PBE0 gives KTA (potassium titanyl arsenate) an ε_s of 15.7. As measured, it has a static permittivity of 18.

optB86b-vdW predicts that orthorhombic chrome carbide has a net magnetic moment μ of 0.00 Bohr magnetons per atom.

r²SCAN predicts that niobium nitride (Fm3̄m) has an orientation-averaged shear modulus G of 132 GPa, an isotropic Young's modulus of 349 GPa, an isotropic Poisson's ratio of 0.321, a second-order elastic constant C11 of 701 GPa, a second-order elastic constant C33 of 701 GPa and a second-order elastic constant C44 of 75.0 GPa. Experiment gives NbN (Fm-3m) a shear modulus of 165 GPa (Voigt average of elastic constants measured by neutron scattering), a Young's modulus of 400 GPa (sound velocity), a Poisson's ratio of 0.26 (sound velocity), a C11 of 608 GPa (295 K, neutron scattering) and a C44 of 117 GPa (295 K, neutron scattering).

r2SCAN+rVV10 gives C15 Zn₂Zr (Fd3̄m) a spin magnetic moment μ_S on the zirconium atom of 0.69 μB.

PBEsol predicts that aluminum oxychloride (Pmmn) has a computed minimum direct energy gap of 5.90 eV.

revTPSS predicts that TiAl3-type Pt₃V has a spin magnetic moment μ_S on the vanadium atom of 0.82 μB and a spin magnetic moment μ_S on the platinum atom of 0.04 μB. Experimentally, Pt3V (phase not stated) has an ordered moment of 1 μB (for V, 1.7 K, atomically ordered).

r2SCAN+rVV10 predicts that calcite calcium carbonate has an E_coh of 6.17 eV per atom. Measurements on CaCO3 (R-3c) find a cohesive energy of 2849.3 kJ/mol (298 K, enthalpy of atomisation at 298.15 K).

vdW-DF2 predicts that rock-salt europium sulfide has an E_f of -2.33 eV per atom. Experimentally, EuS (Fm-3m) has a formation enthalpy of -443.5 kJ/mol (rock-salt, 298 K).

r2SCAN+D4 gives ScAlO3 perovskite (Pnma) a computed electronic band gap of 5.21 eV.

B3LYP gives hP12-WB2 (P63/mmc) a lattice parameter a of 3.027 angstrom and a c of 14.040 angstrom. In the lab, it shows a = 2.984, c = 13.886 Å (polycrystal, powder XRD).

RPA gives CoF2 (P42/mnm) (on the r2SCAN+U structure) a K_0 of 113 GPa. As measured, it has a bulk modulus of 104 GPa (at room temperature, by x-ray diffraction under pressure).

PBE gives chalcopyrite zinc tin arsenide a v_L of 4.22 km/s, a shear wave velocity of 2.41 km/s and a characteristic Debye temperature Θ of 265 K. In the lab, it shows a transverse speed of sound of 2.49 km/s and a Debye temperature of 271 K (chalcopyrite).

r²SCAN predicts that cotunnite-type strontium hydride has a computed minimum direct energy gap of 4.36 eV.

HSE06, corrected for spin-orbit coupling predicts that Pb₃B₃O₁₀N (Pnma) has a computed electronic band gap of 4.32 eV.

HSE06 predicts that GdScS3 (Pnma) has a lattice parameter a of 7.041 angstrom, a lattice constant b of 9.522 angstrom and a c of 6.422 angstrom. As measured, it has a = 7.036, b = 9.457, c = 6.383 Å (diffraction, on the paper's own axes).

LDA gives cubic boron arsenide a second-order elastic constant C33 of 290 GPa, a second-order elastic constant C44 of 156 GPa and a second-order elastic constant C66 of 156 GPa. Experimentally, it has a C44 of 149 GPa (cubic, single crystal, 298 K).